La2Zn6Sn2Ge (space group Amm2) by vdW-DF2 → formation energy -0.29 eV per atom
Cu2ZnPbS4 (space group I-4), (100) surface, 5.5 Å film by revPBE+D3(BJ) (remark: doubtful: it includes the strain energy of another functional's geometry) → surface energy 0.76 J/m²
Al2InGa3As2N4 (space group P1) by rSCAN (remark: doubtful: it includes the strain energy of another functional's geometry) → formation energy -0.56 eV per atom
LaYO3 (space group P3m1), (11-20) surface, 5.7 Å film by DFT-PBEsol → mean distance to the nearest neighbour 2.198 Å, distance between the film's outermost nuclei 4.397 Å, shortest distance between two atoms 2.062 Å
Cd₂Hg₂MgZnTe₆ (space group C2) by MACE-MPA-0 (machine-learned potential) → shear modulus (Hill average) 13.76 GPa, Young's modulus (Hill average) 36.60 GPa, highest zone-centre vibration of the computed cell 221.6 cm⁻¹, energy of mixing from CdHgZnTe3 and CdHgMgTe3 in the Imm2 structure 1.243 meV/atom, Poisson's ratio (Hill average) 0.330, longitudinal speed of sound in a polycrystal 3.056 km/s
HfNbCN (space group R3m), Zr incorporated on the Hf sublattice (ZrHf), with 14.3% zirconium by DFT-r2SCAN → lattice constant a 3.188 Å, lattice constant c 15.74 Å, mean distance from the doped site to its 6 nearest neighbours 2.288 Å, change in volume per atom 0.260 %
β-Sn3N4 (space group P63/m), (0001) surface, 3.4 Å film by DFT-PBEsol → electron affinity 4.91 eV
InAlAsSb (112̄0) (space group R3m), t_film = 6.6 Å by DFT-PBEsol (remark: doubtful: it includes the strain energy of another functional's geometry) → surface energy 0.62 J/m²
Cd2Al3GaS8 (space group C2) by DFT-r2SCAN → electron effective mass 0.27 electron masses
C16 Zr₂Ni (101) (space group I4/mcm), t_film = 6.1 Å by DFT-r2SCAN → work function 3.57 eV
AgGaSeTe (112̄0) (space group P3m1), t_film = 7.7 Å by DFT (LDA) (remark: doubtful: the cells may differ in a second way, such as a distortion that only some of them made, so their differences needn't come from the stated change) → ionization energy 5.58 eV
rutile rhodium(IV) oxide (001), t_film = 4.7 Å by DFT-PBE → mean distance to the nearest neighbour 1.898 Å, distance between the film's outermost nuclei 3.158 Å, shortest distance between two atoms 1.875 Å
dyscrasite (Ag₃Sb) (space group Pmm2) by WC → density of states within about 0.4 eV of the Fermi level 0.304 states/eV per atom
YVSi₂ (space group Pmc2₁) by SevenNet-l3i5 (machine-learned potential) → formation energy -0.43 eV per atom
SnIn (space group C2/m) by DFT-r2SCAN → density of states within about 0.2 eV of the Fermi level 0.455 states/eV per atom, mean Fermi velocity 13.49 10⁵ m/s
Sn₃Ge₂SiN₈ (space group Pm), neutral native Sn interstitial (Snᵢ), relative to the pure elements, supercell of 28 atoms by DFT (LDA) (remark: doubtful: it includes the strain energy of another functional's geometry) → formation energy 1.96 eV
ilmenite-type MnGeO3 (space group R-3) by DFT-r2SCAN → largest spin moment on one atom 4.507 μB; vs observed: ordered moment 4.6 μB (for Mn, 4.2 K, time-of-flight neutron powder diffraction)
InP (indium(III) phosphide) by HSE06@PBE → computed band gap 1.08 eV; vs observed: band gap 1.35 eV (cubic (-43m))
In₉AlGa₂Te₃Se₉ (space group P31m) by HSE06+D3(BJ) → computed band gap 0.88 eV
Cd₂ZnTe₃ (space group P3m1) by SevenNet-l3i5+D3(BJ) (machine-learned potential) → volume 32.5 Å³ per atom
3R-molybdenum(IV) selenide, 2D sheet, thickness 1 layer by PBE+D3(BJ) → cleavage energy 0.56 J/m²
PdPb2 (space group I4/mcm), Sn substituting for Pb, 1 in 16 by DFT-PBE → density of states within about 0.4 eV of the Fermi level 0.489 states/eV per atom
BP (boron monophosphide) (space group P6₃/mmc), 2D sheet, 5 ML by rev-vdW-DF2 (remark: doubtful: the gap is so narrow that the bands may be crossed or inverted) → computed smallest direct gap 0.036 eV; vs observed: BP (F-43m): smallest direct gap 4.25 eV (film, photo- and electroreflectance)
Li₆AsPO₈ (space group Pm) by DFT-PBEsol (remark: doubtful) → mean distance from As to its 4 nearest neighbours 1.714 Å
InGaZnO₄ (indium gallium zinc oxide) (space group R3m), (112̄0)-oriented surface, t_film = 8.2 Å by vdW-DF-cx → electron affinity 4.76 eV
Ti2SiGe (space group P-6m2) by PET-OMat-S (machine-learned potential) → lowest optical phonon at the zone centre (negative if imaginary) 178.1 cm⁻¹
Ge₂ZrTiO₈ (space group C222) by DFT-PBE → volume 12.2 Å³ per atom
TiHfCN (space group P4/mmm), (110) surface, 9.0 Å film by DFT-PBE → work function 3.22 eV
Sn2GeS2Se3Te, sheet by PBE+D3(BJ) (remark: doubtful) → density of states within about 0.4 eV of the Fermi level 0.183 states/eV per atom
Ti₃IrSi₄ (space group Pm), Ge incorporated on the Si sublattice (GeSi) (site 1 of 4), substitution level 1/16 by DFT-PBEsol → density of states within about 0.4 eV of the Fermi level 0.563 states/eV per atom
RuNi (101̄0) (space group R3̄m), t_film = 3.7 Å by DFT-r2SCAN → density of states within about 0.2 eV of the Fermi level 1.877 states/eV per atom
SrAlSi (space group P-6m2), (11-20) surface, 4.2 Å film by r2SCAN+D4 (remark: doubtful) → density of states within about 0.2 eV of the Fermi level 1.093 states/eV per atom